Q: What does r2SCAN+D3(BJ) give for oxammite (C₂H₁₀N₂O₅) (remark: doubtful: two programs disagree under rVV10)?
A: The c lattice constant is 3.647 Å.
In experiments on it, a = 8.035, b = 10.309, c = 3.795 Å (diffraction, on the paper's own axes).

Task: estimate the rVV10 result for trigonal Zr₂HfS₂Se₄ [P3m1, no. 156].
Answer: theoretical energy gap 0.32 eV

Task: estimate the DFT-r2SCAN result for Ti2Co4GaAl [P4/mmm] (P4/mmm order with 67% unlike pairs).
Answer: net magnetic moment μ 0.25 μB per atom

Task: estimate the v2-sregTM result for monoclinic Ca₈Ni₃Pt [Pm, no. 6] (-2.4% [001] uniaxial strain, lateral dimensions fixed).
Answer: D(E) averaged from about 0.4 eV below to about 0.4 eV above EF 0.751 states/eV per atom

Task: estimate the SevenNet-0 (machine-learned potential) result for Zr5Te4 [I4/m] (+0.8% biaxial strain in the (001) plane).
Answer: E_strain 0.702 meV per atom and average in-plane normal stress (+ tensile, − compressive) 0.648 GPa

Task: estimate the DFT-PBEsol result for orthorhombic Ta₂W₃Ge [Cmmm, no. 65].
Answer: formation energy from the elements 0.03 eV per atom

Task: estimate the DFT-r2SCAN result for tetragonal MnNiAl₂ [P4/mmm, no. 123] (remark: without LO-TO splitting).
Answer: highest Γ-point phonon frequency 323 cm^-1

Task: estimate the DFT-PBEsol result for triclinic Ir₂RhSe₈ [P1̄, no. 2].
Answer: D(E) averaged from about 0.4 eV below to about 0.4 eV above EF 0.357 states/eV per atom

Task: estimate the DFT-PBEsol result for cubic Na₃TeF [Pm3̄m, no. 221].
Answer: electron band mass 0.23 m0

Task: estimate the DFT-r2SCAN result for cubic IrSn₂ [Fm3̄m, no. 225] (+0.75% (110) biaxial strain).
Answer: ρ_calc 10.97 g/cm3, average nearest-neighbor distance 2.757 Å, smallest first-neighbour distance of iridium 2.757 Å, maximum distance from Ir to its first-shell neighbors 2.772 Å and strain along the (110) plane normal -1.012 %

Task: estimate the PET-OMat-S (machine-learned potential) result for cubic Zr₁₅Ru [Pm3̄m, no. 221].
Answer: lowest zone-center optical phonon frequency (negative if imaginary) -56.59 cm^-1

Q: What does DFT-r2SCAN give for tetragonal V₄Fe₅Ge [P4/mmm, no. 123] (remark: doubtful)?
A: The lattice constant a is 2.958 Å, the c lattice constant is 14.33 Å, the ρ_calc is 7.355 g/cm3 and the average nearest-neighbor distance is 2.515 Å.